First-principles data

- galena (lead monosulfide): PBEsol lattice constant a 5.902 angstrom, mass density 7.731 g/cc, average nearest-neighbor distance ⟨d_NN⟩ 2.951 angstrom [measured: a = 5.931 Å, density 7.6 g/cm³ (cubic, 298 K)]
- GeBi2Se2Te2 (space group Pmm2): PBE ΔE_f -0.13 eV/atom
- half-Heusler TaFeSb (space group F-43m): LDA harmonic average of the effective mass of holes over crystal directions 0.913 m_0, Voigt–Reuss–Hill shear modulus 98.77 GPa, VRH-averaged elastic modulus E 255.0 GPa, elastic modulus C11 375.7 GPa, elastic modulus C12 116.6 GPa
- cubic Li-Ru-Cd compound LiRuCd2 (space group Fm-3m): PBE average v_F 4.324 10⁵ m/s